Computed values

DFT (PBEsol) run on silver palladium hydride (Ag2PdH4) (I4/mmm) finished: mean atomic volume = 10.2 Å^3/atom
DFT (PBE) run on gallium aluminum nitride (Ga6AlN7) (C2/m), (100) plane strained biaxially by -0.5% finished: mean atomic volume = 9.5 Å^3/atom
GFN1-xTB (tight binding) run on ordered Si0.5Sn0.5 (Pm-3m) finished: mean atomic volume = 17.2 Å^3/atom
DFT-LDA run on antiperovskite Ca3SnO (Pm-3m), +0.75% uniaxial strain along [001] finished: mean atomic volume = 21.3 Å^3/atom [expt.: unstrained Ca3SnO (Pm-3m): volume 22.59 Å³/atom (diffraction)]
PET-OMat-S (machine-learned potential) run on PbBiFeTiO6 (Imm2), +2% biaxial strain in the (001) plane finished: mean atomic volume = 14.0 Å^3/atom
CHGNet 0.3.0 (machine-learned potential) run on intermetallic RuCoNi (P2_1/m) finished: mean atomic volume = 12.0 Å^3/atom
DFT (PBE) run on tantalum vanadium selenide (TaVSe5) (Pm), external pressure of 1 GPa finished: mean atomic volume = 24.7 Å^3/atom
DFT (PBE) run on intermetallic Fe2CoNi (P4/mmm), (001) plane strained biaxially by -1% finished: mean atomic volume = 11.5 Å^3/atom